{"formula": "orthorhombic AlB3N3As", "sg": "Imm2, orthorhombic", "xc": "GFN1-xTB (tight binding)", "remark": "doubtful: it relaxed to a cell whose proportions differ from the given one's by over 8%", "electron effective mass [electron masses]": 0.82}
{"formula": "rhombohedral magnesium scandium gallium oxide MgScGaO4", "sg": "R3m, rhombohedral", "case": "under biaxial strain of -1.6% in the (0001) plane", "xc": "PBEsol", "strain normal to the (0001) plane [%]": 1.578}
{"formula": "Sr2Cr2SiO7", "sg": "P21", "xc": "PBE+U", "volume [Å³ per atom]": 13.8}
{"formula": "Hf2Si3C5", "sg": "P3m1", "case": "+3% biaxial strain in the (11-20) plane", "xc": "PBEsol", "energy relative to the unstrained cell [meV/atom]": 27.31, "mean in-plane stress, positive in tension [GPa]": 11.50}
{"formula": "BaCdFeH6", "sg": "F-43m", "case": "on the lattice of BaSrFeH6", "xc": "HSE06", "calculated band gap [eV]": 2.49}
{"formula": "rhombohedral PbCdSeTe", "sg": "R3m, rhombohedral", "case": "under biaxial strain of -0.5% in the (0001) plane", "xc": "PBE", "volume [Å³ per atom]": 28.9}
{"formula": "tetragonal barium titanium tin oxide Ba3Ti2SnO9", "sg": "P4/mmm, tetragonal", "case": "under biaxial strain of +1.6% in the (100) plane", "xc": "SevenNet-l3i5 (machine-learned potential)", "volume [Å³ per atom]": 13.9}
{"formula": "hexagonal B3N2As", "sg": "P63/mmc, hexagonal", "xc": "HSE06", "calculated band gap [eV]": 0.00}
{"formula": "NbSSe", "case": "isolated sheet, biaxial in-plane strain ε = +0.75%", "xc": "PBE", "lowest optical phonon at the zone centre (negative if imaginary) [cm⁻¹]": 150.7}
{"formula": "ScBa2NbO6", "sg": "Amm2", "xc": "r2SCAN", "remark": "doubtful", "electron effective mass [electron masses]": 1.83}
{"formula": "SnSTe", "case": "isolated sheet, cell parameters taken from MoSTe", "xc": "PW91+SOC", "density of states within about 0.2 eV of the Fermi level [states/eV per atom]": 0.790}
{"formula": "perovskite Ti3AlN", "case": "uniaxial strain ε = +1% along [110]", "xc": "PBEsol", "density [g/cm³]": 4.484, "mean distance to the nearest neighbour [Å]": 2.210, "shortest distance from Al to its first shell of neighbours [Å]": 2.882, "longest distance from Al to its first shell of neighbours [Å]": 2.918, "mean transverse strain [%]": -0.381}
{"formula": "NbTi3O8", "sg": "C2/m", "case": "+2.4% biaxial strain in the (100) plane, other dimensions held", "xc": "PBEsol", "remark": "doubtful: the average over energy may be far from the value at the Fermi level itself, and can even change the other way", "density of states within about 0.4 eV of the Fermi level [states/eV per atom]": 0.374}
{"formula": "cassiterite (SnO2)", "case": "under biaxial strain of +3% in the (001) plane", "expt.": "unstrained SnO2 (P42/mnm): volume = 11.91 Å³/atom (diffraction)", "xc": "PBE", "volume [Å³ per atom]": 13.0}
{"formula": "tetragonal HgZnSTe", "sg": "P-4m2, tetragonal", "xc": "PBE", "lattice constant a [Å]": 4.272, "lattice constant c [Å]": 12.25, "density [g/cm³]": 6.324, "mean distance to the nearest neighbour [Å]": 2.562}
{"formula": "LiAsF6", "sg": "R-3", "expt.": "a = 5.016, c = 13.028 Å (powder XRD)", "xc": "r2SCAN", "lattice constant c [Å]": 13.04, "mean distance to the nearest neighbour [Å]": 1.776, "shortest distance from As to its first shell of neighbours [Å]": 1.743, "longest distance from As to its first shell of neighbours [Å]": 1.743}